DFT results

Within r2SCAN+rVV10, C20H24F6N6O2Si [P-1] is found to have an average volume per atom of 8.7 Å3/atom.

V12Fe6O35 [P1] was studied in r2SCAN+U, where its average volume per atom equals 11.6 Å3/atom.

Within r²SCAN, Sn2Rh4YLa [P-6m2] is found to have an average volume per atom of 20.2 Å3/atom.

Within r²SCAN, Al3ZnTi5 [P63/mcm] is found to have an average volume per atom of 16.2 Å3/atom.

RuRb2F6 [P-3m1] was studied in r²SCAN, where its average volume per atom equals 16.2 Å3/atom.

Within r2SCAN+U+rVV10, NiCo3O8 [R-3m] is found to have an average volume per atom of 9.9 Å3/atom.

Within r²SCAN, Mo2Fe3Si [P63/mmc] is found to have an average volume per atom of 12.7 Å3/atom.

Within r²SCAN, In4Mg7 [P-6m2] is found to have an average volume per atom of 23.4 Å3/atom.

Within r²SCAN, In2Mg3Ca [C2/m] is found to have an average volume per atom of 25.1 Å3/atom.

Within r²SCAN, PtPd3Si4 [Pm] is found to have an average volume per atom of 14.8 Å3/atom.

AuK6Br5 [C2/m] was studied in r2SCAN+rVV10, where its average volume per atom equals 35.1 Å3/atom.

Within r2SCAN+rVV10, ZnTl3Br5 [I4/mcm] is found to have an average volume per atom of 30.7 Å3/atom.

Within r²SCAN, GaCuNiCo [F-43m] is found to have an average volume per atom of 11.6 Å3/atom.

Within r2SCAN+U, holmium chromate [I41/a] is found to have an average volume per atom of 11.5 Å3/atom. In the lab, it shows a volume of 11.74 Å³/atom (diffraction).

CuIr3Hf4 [Pmm2] was studied in r²SCAN, where its average volume per atom equals 17.7 Å3/atom.

Within r2SCAN+U, UCaLi2Cl8 [P-1] is found to have an average volume per atom of 27.8 Å3/atom.

Within r2SCAN+rVV10, GaGeAt [Cmcm] is found to have an average volume per atom of 31.1 Å3/atom.

ZnNi4Ca [F-43m] was studied in r²SCAN, where its average volume per atom equals 13.4 Å3/atom.

FeSeS [P2/m] was studied in r²SCAN, where its average volume per atom equals 15.0 Å3/atom.

Within r²SCAN, Al4Pt3Y2Ge [P-4m2] is found to have an average volume per atom of 18.5 Å3/atom.

Within r²SCAN, GaMnSe3 [Pnma] is found to have an average volume per atom of 24.6 Å3/atom.

Within r2SCAN+U, Ca2HfMoO6 [P21/c] is found to have an average volume per atom of 12.4 Å3/atom.

Ag6InGa2 [P-1] was studied in r²SCAN, where its average volume per atom equals 17.9 Å3/atom.

Within r²SCAN, PdZrSc4 [P4/mmm] is found to have an average volume per atom of 22.1 Å3/atom.

Zn2Mg3Sc3 [R3m] was studied in r²SCAN, where its average volume per atom equals 20.2 Å3/atom.

Within r²SCAN, PtYCa2Ba [P4/mmm] is found to have an average volume per atom of 37.1 Å3/atom.

HfTaMn4 [P-6m2] was studied in r²SCAN, where its average volume per atom equals 15.0 Å3/atom.

Sn2AuMg6 [Immm] was studied in r²SCAN, where its average volume per atom equals 24.5 Å3/atom.

Within r²SCAN, Au2V3 [I4/mmm] is found to have an average volume per atom of 15.2 Å3/atom.

Within r²SCAN, FeMg14Sb [P-6m2] is found to have an average volume per atom of 21.7 Å3/atom.

Within r2SCAN+U, Cu3ErBa2O6 [P4/mmm] is found to have an average volume per atom of 14.6 Å3/atom.

Within r2SCAN+rVV10, Bi2La [Cmmm] is found to have an average volume per atom of 31.9 Å3/atom.